TiAg (P4/nmm): theory against experiment

Formation energy. Calculations give -0.045 eV/atom with rev-vdW-DF2, -0.048 eV/atom with PET-OMat-S (machine-learned potential), -0.084 eV/atom with AM05, -0.039 eV/atom with DFT-r2SCAN, -0.076 eV/atom with DFT-PBEsol, -0.093 eV/atom with DFT (LDA), -0.093 eV/atom with SevenNet-l3i5 (machine-learned potential) and -0.043 eV/atom with DFT-PBE. Experiment gives -3.199 kJ/mol, or -0.01658 eV/atom (formation enthalpy, powder, direct synthesis calorimetry).